{"compound": "IrSn2", "space_group": "Fm-3m", "method": "PET-OMAD-S (machine-learned potential)", "volume [Å³/atom]": 21.2, "measured": "volume 21.22 Å³/atom (diffraction)"}
{"compound": "Cu2O", "space_group": "Pn-3m", "system": "(001) biaxial strain, ε = +1%", "method": "PET-OMAD-S (machine-learned potential)", "volume [Å³/atom]": 12.6, "measured": "unstrained Cu2O (Pn-3m): volume 12.96 Å³/atom (diffraction)"}
{"compound": "AlB2-type YB2", "method": "PBE", "volume [Å³/atom]": 12.1, "measured": "volume 12.12 Å³/atom (diffraction)"}
{"compound": "IrRhAg2", "space_group": "P3m1", "method": "PET-OMat-S (machine-learned potential)", "volume [Å³/atom]": 15.8}
{"compound": "Li2MgIn", "space_group": "Fm-3m", "method": "PBEsol", "volume [Å³/atom]": 18.2}
{"compound": "RuIrAgMo", "space_group": "P3m1", "method": "PET-MAD-S 1.6 (machine-learned potential)", "volume [Å³/atom]": 15.0}
{"compound": "wurtzite SiGe", "space_group": "P63mc", "system": "+2.4% biaxial strain in the (0001) plane", "method": "Tersoff (force field)", "volume [Å³/atom]": 22.1}
{"compound": "zinc-blende ZnSe", "space_group": "F-43m", "system": "(001) biaxial strain, ε = -1%", "method": "Stillinger-Weber (force field)", "volume [Å³/atom]": 22.6, "measured": "unstrained ZnSe (F-43m): volume 22.55 Å³/atom (diffraction)"}
{"compound": "HfC2", "space_group": "P6/mmm", "method": "PBEsol", "volume [Å³/atom]": 9.4}
{"compound": "YScIn2N4", "space_group": "R-3m", "method": "PET-OMAD-S (machine-learned potential)", "volume [Å³/atom]": 12.6}
{"compound": "zinc-blende InP", "space_group": "F-43m", "system": "+2% biaxial strain in the (110) plane", "method": "GFN1-xTB (tight binding)", "volume [Å³/atom]": 27.3, "measured": "unstrained InP (F-43m): volume 25.41 Å³/atom (diffraction)"}
{"compound": "hcp Sc", "space_group": "P6_3/mmc", "method": "PBE", "volume [Å³/atom]": 24.7, "measured": "volume 24.81 Å³/atom (diffraction)"}
{"compound": "ordered Ga0.5Sc0.5N", "space_group": "R3m", "method": "PBEsol", "volume [Å³/atom]": 12.8}
{"compound": "rock-salt BaS", "system": "(111) biaxial strain, ε = +0.75%", "method": "PBEsol", "volume [Å³/atom]": 32.1, "measured": "unstrained BaS (Fm-3m): volume 32.58 Å³/atom (diffraction)"}
{"compound": "zinc-blende AlAs", "system": "+1.5% strain applied along the [001] axis", "method": "PBEsol", "volume [Å³/atom]": 23.0, "measured": "unstrained AlAs (F-43m): volume 22.67 Å³/atom (diffraction)"}
{"compound": "C15 MgCu2", "method": "EAM (force field)", "volume [Å³/atom]": 15.2, "measured": "volume 14.42 Å³/atom (diffraction)"}
{"compound": "ordered Na0.5Li1.5O", "space_group": "Pn-3m", "method": "PBEsol", "volume [Å³/atom]": 10.0}
{"compound": "rock-salt CaO", "method": "PBE", "volume [Å³/atom]": 14.1, "measured": "volume 13.92 Å³/atom (300 K, diffraction)"}
{"compound": "LaCuSi", "space_group": "P63/mmc", "method": "PBE", "volume [Å³/atom]": 21.8, "measured": "volume 21.41 Å³/atom (diffraction)"}
{"compound": "AuCu3-type YIn3", "space_group": "Pm-3m", "method": "LDA", "volume [Å³/atom]": 23.0, "measured": "volume 24.33 Å³/atom (diffraction)"}
{"compound": "zinc-blende ZnS", "space_group": "F-43m", "system": "(001) biaxial strain, ε = +3%", "method": "r²SCAN", "volume [Å³/atom]": 20.0, "measured": "unstrained ZnS (F-43m): volume 19.78 Å³/atom (diffraction)"}
{"compound": "ordered PbTe0.5S0.5", "space_group": "P4/mmm", "method": "LDA", "volume [Å³/atom]": 28.5}
{"compound": "TiAl3-type NbGa3", "method": "r²SCAN", "volume [Å³/atom]": 15.7, "measured": "volume 15.69 Å³/atom (diffraction)"}
{"compound": "face-centered cubic Ti", "method": "PBE", "volume [Å³/atom]": 17.3, "measured": "Ti (P63/mmc): volume 17.64 Å³/atom (diffraction)"}